HfRhGe (P-62m): theory against experiment

Lattice constant a
- calculated, r²SCAN: 6.569 Å
- calculated, GGA-PBEsol: 6.54 Å
- experiment: 6.591 Å (X-ray powder diffraction)

Electron-phonon coupling
- calculated, linear response in r²SCAN: 0.72
- experiment: 0.49 (single crystal, by McMillan's formula, McMillan formula from measured Tc and Debye temperature)

Lattice constant c
- calculated, GGA-PBEsol: 3.89 Å
- calculated, r²SCAN: 3.913 Å
- experiment: 3.882 Å (X-ray powder diffraction)

Debye temperature
- calculated, r²SCAN: 343 K
- experiment: 310 K (single crystal, calorimetric, low-temperature specific heat in 1 T)